Task: estimate the HSE06 result for monoclinic ordered GeS0.25Te0.75 (Pm, no. 6) (remark: doubtful: the step to a band edge, which was taken from another method's bands, may not hold here).
Answer: calculated minimum vertical band gap 0.733 eV

Task: estimate the vdW-DF-C09 result for wurtzite gallium monophosphide (P63mc, no. 186) (+1.2% uniaxial strain parallel to [11-20]).
Answer: calculated minimum vertical band gap 1.150 eV
Measurements on GaP (P63mc) find a band gap of 2.19 eV (nanostructure, film, 10 K, photoluminescence excitation).

Task: estimate the HSE06@PBE result for ilmenite lithium metaniobate.
Answer: calculated minimum vertical band gap 5.908 eV
Measurements on LiNbO3 (R3c) find a smallest direct gap of 3.8 eV (single crystal, optical absorption).

Q: What does r²SCAN+D3(BJ) give for tetragonal ordered Mg0.5Cd0.5Te (P-4m2, no. 115)?
A: The calculated minimum vertical band gap is 2.082 eV.

Task: estimate the HSEsol result for trigonal YInN2 (P3m1, no. 156).
Answer: calculated minimum vertical band gap 1.607 eV

Q: What does PBE+D3(BJ) give for hexagonal AlB5N6 (P-6m2, no. 187)?
A: The calculated minimum vertical band gap is 3.240 eV.

Task: estimate the WC result for rock-salt CaS (Fm-3m) (at 2 GPa).
Answer: calculated minimum vertical band gap 3.434 eV
Experiment gives CaS (NaCl type, Fm-3m) at ambient pressure a smallest direct gap of 5.34 eV (single crystal, 2 K, direct gap at X point).

Task: estimate the GGA-PBEsol result for a 2D slab of plumbous oxide (lattice fixed to that of SnO).
Answer: calculated minimum vertical band gap 3.168 eV

Task: estimate the HSE06@PBE result for MgCd2ZnSe4 (I-4) (+2.4% biaxial strain in the (001) plane, other dimensions held).
Answer: calculated minimum vertical band gap 1.736 eV

Q: What does PBE0 give for triclinic Ti2SiGeN4O2 (P1, no. 1) (+1% (001) biaxial strain)?
A: The calculated minimum vertical band gap is 4.538 eV.

Task: estimate the GW (G0W0@PBE) result for HfSiO4 (F-43m).
Answer: calculated minimum vertical band gap 7.036 eV

Task: estimate the HSE06@PBE result for rhombohedral Cd2SnGeO6 (R3, no. 146).
Answer: calculated minimum vertical band gap 2.659 eV